First-principles data

Crystal, Space group, measured, Theory, Remark, Result
BaSI, Immm, -, HSE06, -, theoretical least direct gap 3.31 eV
alpha-calcium metasilicate, C2/c, -, HSE06, -, theoretical least direct gap 6.57 eV
LaY2TaO7, Cmcm, -, HSE06, -, theoretical least direct gap 5.58 eV; theoretical band gap with spin-orbit coupling 5.24 eV
RbSmSe4, P4/nbm, -, HSE06, 4f levels left out, theoretical least direct gap 2.11 eV
SrLaMgRuO6, Pc, -, HSE06, -, theoretical least direct gap 2.74 eV
spinel MgRh2O4, Fd-3m, -, HSE06, -, theoretical least direct gap 3.14 eV; density 6.34 g/cm³; energy above competing phases -64 meV/atom
antiperovskite Sr3BiN, -, "band gap 0.89 eV (powder, diffuse reflectance)", HSE06, -, theoretical least direct gap 0.92 eV; theoretical band gap with spin-orbit coupling 0.58 eV
Ga2GeS, I-42d, -, HSE06, -, theoretical least direct gap 1.47 eV; density 4.55 g/cm³; energy above competing phases 20 meV/atom
MnSc4S7, Cm, -, HSE06, -, theoretical least direct gap 1.65 eV
silver sulfite, P2_1/c, "optical gap 3.31 eV (powder, UV-vis diffuse reflectance)", HSE06, -, theoretical least direct gap 3.48 eV
Y2TeS2, Immm, -, HSE06, -, theoretical least direct gap 2.84 eV
ordered Cd0.8Zn0.2Te, R3m, "Cd0.8Zn0.2Te (alloy, F-43m): band gap 1.57 eV (300 K, optical transmission cut-on)", HSE06, -, theoretical least direct gap 1.51 eV; theoretical band gap with spin-orbit coupling 1.21 eV; density 5.62 g/cm³; energy above competing phases 12 meV/atom
SrAu2GeSe4, I222, -, HSE06, -, theoretical least direct gap 1.44 eV
Ti3Sn7O20, Cmmm, -, HSE06, -, theoretical least direct gap 3.23 eV
alpha-zinc diphosphide, P4_32_12, "smallest direct gap 2.46 eV (optical spectra), density 3.51 g/cm³ (tetragonal)", HSE06, -, theoretical least direct gap 2.30 eV; density 3.53 g/cm³; energy above competing phases -116 meV/atom
Ag2CdGeO4, I-4, -, HSE06, -, theoretical least direct gap 1.58 eV
CuAl3As2Se2, P-4m2, -, HSE06, -, theoretical least direct gap 2.05 eV; density 4.19 g/cm³; energy above competing phases 11 meV/atom
beta-Li2TiO3, C2/c, -, HSE06, -, theoretical least direct gap 4.96 eV
ordered ZnSe0.75S0.25, P-43m, -, HSE06, -, theoretical least direct gap 2.50 eV; density 4.93 g/cm³; energy above competing phases 8 meV/atom
PrSeBr, P21/c, -, HSE06, 4f levels left out, theoretical least direct gap 3.03 eV
BaTiTeO6, P312, -, HSE06, -, theoretical least direct gap 4.16 eV
Sr6ZrO8, Fm-3m, -, HSE06, -, theoretical least direct gap 5.32 eV; density 4.76 g/cm³; energy above competing phases 7 meV/atom
delafossite copper aluminum oxide, R-3m, -, HSE06, -, theoretical least direct gap 3.97 eV
hexagonal LiZnSb, P63mc, -, HSE06, -, theoretical least direct gap 1.06 eV